Mg₆SSe₂Te₃ [Pm, No. 6], (100) in-plane biaxial strain of +1.2% by r2SCAN+D3(BJ)-ATM => average high-frequency dielectric constant 4.626, zero-frequency electronic refractive index (directional average) 2.151
La₃Te₂S [C2/m, No. 12] by r2SCAN => lattice constant a 7.624 Å, cell parameter along the b axis 4.402 Å, lattice parameter c 11.14 Å, crystallographic density Dx 6.255 g/cm3, average nearest-neighbor distance 3.100 Å, average bond length from S to its 6 closest atoms 2.971 Å
WIr [I4₁/amd, No. 141] by HSE06 => electronic DOS in a window of about ±0.2 eV centered on the Fermi energy 0.605 states/eV per atom, average Fermi velocity 5.874 10⁵ m/s
ZrTi3Pb2O4 [Amm2] by PBEsol (remark: doubtful) => S-wave velocity of the polycrystalline material 2.414 km/s, Debye temperature (elastic) 326.3 K
LT-ZrMo₂O₈, (001) in-plane biaxial strain of +0.8% by r2SCAN (remark: without LO-TO splitting) => highest phonon wavenumber at q = 0 (without LO–TO splitting) 1014 cm⁻¹
Ti4TaCo3 [P4/mmm], +1.6% uniaxial strain along [110] by WC => electronic DOS in a window of about ±0.2 eV centered on the Fermi energy 1.024 states/eV per atom, elastic strain energy 1.540 meV per atom, σ_uniaxial (tensile > 0) 2.457 GPa
SiC [Imm2, No. 44] by r2SCAN => longest center-to-vertex distance in the Si coordination polyhedron 1.954 Å
SrCaHg4 [Cm] by PET-OMAD-S (machine-learned potential) => maximum zone-centre phonon frequency ω_max of the modelled cell 160.2 cm⁻¹, excess enthalpy over a mechanical mixture of Imma CaHg₂ and Imma SrHg₂ 5.154 meV per atom
KBe₂BO₃F₂ [R32, No. 155], (10-10) in-plane biaxial strain of -1.5% by HSE06 => calculated energy band gap 8.23 eV [experimental value: unstrained KBe2BO3F2 (R32): optical gap 8.45 eV (UV absorption edge)]
Sr2RuCuSi2 [P-4m2] by HSE06 => electronic DOS in a window of about ±0.2 eV centered on the Fermi energy 0.384 states/eV per atom
Sc₅InYN₇ [R3m, No. 160] by PET-OMat-S+D3(BJ) (machine-learned potential) => E_form -1.75 eV atom⁻¹
SrNi2As2 [I4/mmm], -1.5% biaxial strain in the (100) plane by HSE06 => lowest zone-center optical phonon frequency (negative if imaginary) 32.60 cm⁻¹
KYO₂ [P6₃/mmc, No. 194] by r2SCAN => V/N 16.0 Å³ per atom
CuAu-I-type MnPd, (001) in-plane biaxial strain of +0.5% by PET-OMat-S (machine-learned potential) (remark: doubtful: it relaxed to a cell whose proportions differ from the given one's by over 8%) => maximum zone-centre phonon frequency ω_max of the modelled cell 206.5 cm⁻¹, elastic strain energy 0.047 meV per atom, half-trace of the in-plane stress tensor (compression negative) 0.105 GPa
InAl₂N₃ [I-4m2, No. 119] by PET-OMat-S (machine-learned potential) (remark: without LO-TO splitting) => highest phonon wavenumber at q = 0 (without LO–TO splitting) 702 cm⁻¹
Ti₃W₂Al [P4/mmm, No. 123] by HSE06 => electronic DOS in a window of about ±0.4 eV centered on the Fermi energy 0.704 states/eV per atom, maximum zone-centre phonon frequency ω_max of the modelled cell 335.0 cm⁻¹
FeRh3Al2 [P4/mmm] by optPBE-vdW => elastic tensor component C13 152.5 GPa, elastic tensor component C33 269.9 GPa, elastic tensor component C44 108.4 GPa, maximum site-projected spin moment 3.128 μB, polycrystalline Poisson's ratio ν (Hill average) 0.302, longitudinal wave velocity of the polycrystalline aggregate 6.002 km/s
MgTiIrZn [F-43m, No. 216] by optPBE-vdW => lowest zone-center optical phonon frequency (negative if imaginary) 106.4 cm⁻¹
Ti₄Ta₄SiGe₃ [Amm2, No. 38] by HSE06 => V/N 16.8 Å³ per atom
Li₂Be₂PAs [P-6m2, No. 187] by rSCAN => E_form -0.60 eV atom⁻¹
MgIn2P2 [P63/mmc] by HSE06 (remark: doubtful: it includes the strain energy of another functional's geometry) => E_form -0.36 eV atom⁻¹
Zr2Mg [I4/mmm] by r2SCAN => crystallographic density Dx 4.919 g/cm3, average nearest-neighbor distance 3.077 Å, lattice constant a 3.077 Å, lattice parameter c 14.74 Å, mean bond length between the Mg site and its 12 nearest neighbours 3.267 Å
Al₃NPAs [P3m1, No. 156], (11-20) in-plane biaxial strain of -0.5% by HSE06 => calculated lowest direct bandgap 0.211 eV, elastic strain energy 0.753 meV per atom, half-trace of the in-plane stress tensor (compression negative) -1.233 GPa
Al₄PAs₃ [Pm, No. 6] by r2SCAN => lattice constant a 6.524 Å, cell parameter along the b axis 3.970 Å, lattice parameter c 6.871 Å, crystallographic density Dx 3.393 g/cm3, average nearest-neighbor distance 2.415 Å, conventional unit-cell parameter β 90.00 deg
BaMgCu [P4/nmm, No. 129] by HISS => V/N 32.0 Å³ per atom
α-SnS, uniaxial [001] strain of -2% by PET-OMat-S (machine-learned potential) => elastic strain energy 0.524 meV per atom, σ_uniaxial (tensile > 0) -0.267 GPa
Al5P2As3 [C2] by GW (G₀W₀@r2SCAN) => calculated energy band gap 2.33 eV
Zn2GeSiAs4 [I-42m] by HSE06 => E_form -0.22 eV atom⁻¹
LiBa₄B₃N₆ [Im-3m, No. 229] by PBEsol => lowest zone-center optical phonon frequency (negative if imaginary) -152.7 cm⁻¹, average high-frequency dielectric constant 4.532, zero-frequency electronic refractive index (directional average) 2.129, birefringence (ne − no) 0.000
Mo₆RuAl [Pm-3, No. 200] by PET-MAD-S 1.6 (machine-learned potential) => V/N 15.2 Å³ per atom
BaSrHgAs₂ [Cmc2₁, No. 36] by PET-OMat-S (machine-learned potential) => lowest zone-center optical phonon frequency (negative if imaginary) 44.35 cm⁻¹
AgHgBi₂As₂ [Pm, No. 6] by HSE06 => E_form 0.12 eV atom⁻¹